First-principles data

As measured, Sb2Te3 (R-3m) has a band gap of 0.2 eV (layered quintuple-layer structure, scanning tunneling spectroscopy). r2SCAN gives Sb₂Te₃ (R3̄m, No. 166) a calculated band gap of 0.00 eV.
Measurements on TlI (Cmcm) find a band gap of 2.79 eV. WC predicts that CsCl-type TlI (Pm3̄m, No. 221) has a calculated band gap of 1.63 eV.